Calculated properties

* trigonal TaZr<sub>3</sub>Ge<sub>2</sub> [No. 164]: PET-OMat-S (machine-learned potential) formation energy -0.47 eV/atom
* Zr3MoRu2Si3 [Amm2], -1.5% uniaxial strain along [001]: PET-MAD-S 1.6 (machine-learned potential) volume 16.0 Å³/atom
* rhombohedral Ta<sub>2</sub>LiNaO<sub>6</sub> [No. 146], R3-ordered, unlike-pair fraction 50%: HISS (remark: doubtful: it includes the strain energy of another functional's geometry) energy relative to the R3 order with 100% unlike pairs 167.5 meV/atom
* chalcopyrite silver gallium selenide, at a pressure of 1 GPa: r2SCAN meta-GGA volume 24.4 Å³/atom [observed: AgGaSe2 (I-42d) at ambient pressure: volume 24.26 Å³/atom (diffraction)]
* hexagonal ZnFe<sub>3</sub>Ge<sub>2</sub> [No. 191]: PET-OMat-S (machine-learned potential) bulk modulus 123 GPa
* tetragonal SnCdBeO<sub>4</sub> [No. 82]: TM (remark: doubtful) hole mass (harmonic mean over directions) 2.007 m_e
* cubic PdFr<sub>2</sub>F<sub>6</sub> [No. 225]: PET-MAD-S 1.6 (machine-learned potential) lowest optical phonon at the zone centre (negative if imaginary) 60.18 cm⁻¹
* orthorhombic Ta<sub>2</sub>TiZrN<sub>4</sub> [No. 25], biaxially strained by +1% in the (001) plane: DFT-LDA density of states within about 0.2 eV of the Fermi level 0.357 states/eV per atom
* Ni [Fm-3m]: DFT-LDA elastic constant C11 356.4 GPa, elastic constant C12 211.5 GPa, elastic constant C44 158.2 GPa, Poisson's ratio (Hill average) 0.306, longitudinal speed of sound in a polycrystal 6.543 km/s, transverse speed of sound in a polycrystal 3.458 km/s [observed: C11 250 GPa (rounded values), C12 150 GPa (10 MHz pulse-echo), C44 124 GPa (fcc, single crystal), Poisson's ratio 0.312 (293 K, unmagnetised, soft), longitudinal speed of sound 5814 m/s, or 5.814 km/s (293 K, unmagnetized, hard), transverse speed of sound 3000 m/s (298 K)]
* orthorhombic Cu<sub>3</sub>V [No. 59]: MS2 (remark: doubtful: it includes the strain energy of another functional's geometry) energy relative to the Fm-3m structure -3.16 meV/atom
* trigonal Zn<sub>3</sub>Pb<sub>3</sub>Se<sub>4</sub>Te<sub>2</sub> [No. 156]: PBEsol+D3(BJ) (remark: doubtful: it includes the strain energy of another functional's geometry) formation energy -0.25 eV/atom
* orthorhombic SnO (tin monoxide) [No. 31]: rev-vdW-DF2 bulk modulus 20 GPa [observed: SnO (P4/nmm): bulk modulus 35 GPa]
* Sc2Ni2Se7 [Fd-3m]: PET-OMAD-S (machine-learned potential) bulk modulus 90 GPa
* orthorhombic Al<sub>6</sub>Mn, sheared by +2.4% between the [001] and [100] axes: r2SCAN meta-GGA density of states within about 0.4 eV of the Fermi level 0.314 states/eV per atom, energy relative to the unstrained cell 1.740 meV/atom, shear stress 1.547 GPa
* Zn2InSb2 [I4/mmm]: r2SCAN+SOC formation energy 0.03 eV/atom
* tetragonal Rh<sub>4</sub>Co [No. 87]: DFT (PBEsol) transverse speed of sound in a polycrystal 3.586 km/s, elastic Debye temperature 505.2 K
* tetragonal Fe<sub>4</sub>YBaP<sub>4</sub> [No. 123], at a pressure of 3 GPa: DFT-LDA density of states within about 0.2 eV of the Fermi level 0.625 states/eV per atom
* tetragonal AgY<sub>4</sub>Mg<sub>3</sub> [No. 123], biaxially strained by -0.5% in the (110) plane: HSE06 hybrid DFT calculated band gap 0.00 eV
* orthorhombic Nb<sub>3</sub>B<sub>4</sub> [No. 71], uniaxial strain ∥ [100]: +1.2%: PET-OMat-S (machine-learned potential) energy relative to the unstrained cell 2.172 meV/atom, uniaxial stress, positive in tension 5.538 GPa
* rhombohedral AlZnSbSe [No. 160], using the CdAlSbSe cell parameters: PET-OMat-S (machine-learned potential) (remark: doubtful: a control may not isolate what it is meant to, or may not be quite as described) shear modulus (Hill average) 22.70 GPa, Young's modulus (Hill average) 54.04 GPa, elastic constant C11 59.40 GPa, elastic constant C12 14.75 GPa, elastic constant C13 10.13 GPa, elastic constant C44 20.77 GPa
* A15 Ta3Au [Pm-3n], -3% biaxial strain in the (111) plane, other dimensions held: DFT-LDA calculated band gap 0.00 eV [observed: unstrained Ta3Au (A15, Pm-3n): band gap 0 eV (a metal, no gap)]
* K2CdPb [Cmcm]: r2SCAN meta-GGA shear modulus (Hill average) 8.35 GPa, Young's modulus (Hill average) 20.96 GPa, Poisson's ratio (Hill average) 0.255, longitudinal speed of sound in a polycrystal 2.439 km/s, transverse speed of sound in a polycrystal 1.399 km/s, elastic Debye temperature 136.8 K
* trigonal Sn<sub>5</sub>S<sub>4</sub>Se<sub>6</sub> [No. 156]: HSE06+D3(BJ) calculated band gap 1.19 eV [observed: SnS0.8Se1.2 (alloy, P-3m1): optical gap 1.53 eV (300 K, piezoreflectance)]
* trigonal Ta<sub>3</sub>Si<sub>5</sub>C<sub>8</sub> [No. 156]: PET-OMat-S (machine-learned potential) elastic constant C44 64.36 GPa, Poisson's ratio (Hill average) 0.281, longitudinal speed of sound in a polycrystal 6.928 km/s, transverse speed of sound in a polycrystal 3.826 km/s, elastic Debye temperature 555.3 K
* rhombohedral SrCs<sub>2</sub>Te<sub>2</sub>O<sub>8</sub> [No. 166]: HSE06 hybrid DFT (remark: doubtful: two programs disagree under PBEsol) lattice constant c 23.25 Å, mean distance from the Te site to its 4 nearest neighbours 1.812 Å
* Ta2MoTe3S3 [Cm]: rev-vdW-DF2 density of states within about 0.2 eV of the Fermi level 0.321 states/eV per atom
* BaPdS2 [Cmcm], -1% biaxial strain in the (001) plane: DFT (PBEsol) (remark: doubtful: the gap is so narrow that the bands may be inverted) electron effective mass 0.52 m_e
* orthorhombic Al<sub>4</sub>SrBaO<sub>4</sub>Se<sub>4</sub> [No. 21]: MACE-MPA-0 (machine-learned potential) volume 22.8 Å³/atom
* hexagonal MoV<sub>2</sub>Te<sub>6</sub> [No. 187]: HSE06 hybrid DFT (remark: doubtful) calculated band gap 0.46 eV
* wolframite-type indium tantalate, biaxially strained by -1% in the (001) plane: DFT (PBEsol) electron effective mass 1.05 m_e
* orthorhombic Pd<sub>3</sub>Co [No. 59], magnetic configuration: parallel: r2SCAN-L magnetic moment 0.73 μB/atom [observed: Pd3Co (alloy, Fm-3m): saturation moment per atom 0.85 μB (magnetic induction)]
* Ba6Ni5O15 [R32], at 6 GPa: r2SCAN meta-GGA change in volume -4.825 %